Simulation summary

| Compound | Space group | Case | Method | Remark | Result | experiment |
|---|---|---|---|---|---|---|
| ZrTi3Ni4Ge4 | P-43m | - | MACE-MPA-0+D3(BJ) (machine-learned potential) | - | shear modulus (Hill average) 73.87 GPa; Young's modulus (Hill average) 191.1 GPa; highest zone-centre vibration of the computed cell 291.7 cm⁻¹; energy of mixing from TiNiGe and ZrNiGe in the F-43m structure 6.977 meV/atom; Poisson's ratio (Hill average) 0.293; longitudinal speed of sound in a polycrystal 6.017 km/s | - |
| Ru$_{2}$B$_{3}$ | P6$_{3}$/mmc | selenium substitutional on boron (Se$_{B}$) (6-fold site), 1-in-24 replacement | vdW-DF2 | doubtful: it includes the strain energy of another functional's geometry | substitution energy 4.64 eV | - |
| ScHfRhCo | F-43m | (110) surface, 11.2 Å film | optB86b-vdW | - | work function 4.25 eV | - |
| Sn$_{5}$S$_{6}$Se$_{4}$ | Cm | gallium substitutional on tin (Ga$_{Sn}$) (next to 6 S), 1-in-10 replacement | HSE06+D3(BJ) | - | calculated widest gap near the Fermi level 1.285 eV; calculated gap between filled and empty levels 0.000 eV | undoped SnS1.2Se0.8 (alloy, P-3m1): optical gap 1.71 eV (300 K, piezoreflectance) |
| Mg$_{2}$Y$_{3}$In | P-3m1 | - | PET-MAD-S 1.6 (machine-learned potential) | - | volume 27.1 Å³/atom | - |
| La$_{3}$Mn$_{2}$Sb$_{3}$O$_{14}$ | R-3m | - | DFT-r2SCAN | - | formation energy -2.57 eV/atom | - |
| Zr2CoSi2 | C2/m | (010) surface, 7.7 Å film | r²SCAN+rVV10 | - | surface energy 2.78 J/m2 | - |
| NbWS$_{4}$ | R3m | arsenic substitutional on sulfur (As$_{S}$) (site 3 of 8), 1-in-24 replacement | rev-vdW-DF2 | - | density of states within about 0.4 eV of the Fermi level 0.397 states/eV per atom | - |
| Ca$_{3}$Au$_{4}$ | R-3 | silver substitutional on gold (Ag$_{Au}$) (site 1 of 3), 1-in-16 replacement | HISS | - | density of states within about 0.4 eV of the Fermi level 0.339 states/eV per atom | - |
| Na$_{2}$CdBr$_{4}$ | Cmmm | neutral sodium-on-cadmium antisite (Na$_{Cd}$), 28 atoms per supercell | DFT-HSE06 | - | calculated gap between filled and empty levels 0.000 eV; net spin moment of the cell 1 μB; largest spin moment on one atom 0.152 μB | - |
| LiLa$_{2}$FeO$_{6}$ | R-3 | indium substitutional on lithium (In$_{Li}$), 1-in-4 replacement | DFT-r2SCAN | not the ground state | lattice constant a 5.530 Å; lattice constant c 13.23 Å; mean distance from the doped site to its 6 nearest neighbours 2.097 Å; change in volume per atom 4.178 % | - |
| NbRu$_{2}$Pt | P4/mmm | molybdenum substitutional on niobium (Mo$_{Nb}$), 1-in-8 replacement | DFT-PBEsol | - | substitution energy 0.89 eV | - |